Calculated properties

When a (0001)-oriented surface of TiNb13ReB30 (P-6m2) is calculated with r2SCAN, the vacuum work function is 4.13 eV.
When LiMg4SbTe3 (R3m) is calculated with r2SCAN+rVV10, the mass density is 3.67 g/cm3, the energy above the lowest-energy combination of other phases is 49 meV atom⁻¹ and the atomization energy per atom is 3.00 eV per atom.
We ran r2SCAN+rVV10 on KLa3NiPtTe3 (P-3m1) and found that its formation enthalpy is -1.39 eV per atom.
We ran a fit to the RPA's screening (on r2SCAN's bands) on ordered Ga0.5Al0.5Sb (I-42d) and found that its screening wave vector is 1.13 Å⁻¹.
We ran r2SCAN on Ti2Ir4CuGa (P4/mmm) and found that its rigidity modulus is 102 GPa and its Young modulus is 270 GPa.
When the (01-12) surface of TiVMoN3 (R3) is calculated with PBEsol, the surface energy per unit area is 3.13 J m⁻².
When Ti3O3N2 (Cmcm) is calculated with HSE06, the formation enthalpy is -2.50 eV per atom.
We ran r2SCAN on ytterbium trialuminide (YbAl3) (P6_3/mmc) and found that its formation enthalpy is -0.36 eV per atom. In the lab, YbAl3 (Pm-3m) shows a formation enthalpy of -130 kJ/mol (give or take 0.021, by direct calorimetry).
We ran HSE06 on Tl3W2O8 (R-3m) and found that its calculated band gap Eg is 0.96 eV.
We ran r2SCAN+U on nickel titanium oxide (NiTiO3) (R3c) and found that its volume per atom is 10.1 Å^3/atom. In the lab, NiTiO3 (R-3) shows a volume of 10.11 Å³/atom (diffraction).
We ran r2SCAN+rVV10, against HSE06's band edges on B on C's site in GeSi3C4 (P63mc) and found that its dopant acceptor ionisation energy from the valence-band edge is 0.54 eV and its deepest defect level measured from the nearest band edge is 0.54 eV.
We ran HSE06 on C3H3O3N3 (C2/c) and found that its calculated lowest direct bandgap is 6.55 eV.
We ran r2SCAN+U on KCu3O4 (P4/mmm) and found that its total magnetic moment per atom is 0.00 μ_B/atom.
When a (10-14)-oriented surface of AgCuSc2O4 (R-3m) is calculated with r2SCAN+rVV10, the ionization potential is 4.71 eV.
We ran r2SCAN on Ba3Ru2O9 (Cmcm) and found that its mass density is 5.97 g/cm3, its energy above the lowest-energy combination of other phases is 35 meV atom⁻¹ and its atomization energy per atom is 5.16 eV per atom.
When a (01-15)-oriented surface of UHf3C4 (R-3m) is calculated with RPBE, the adsorption energy of atomic nitrogen at the GGA-RPBE level is -2.58 eV.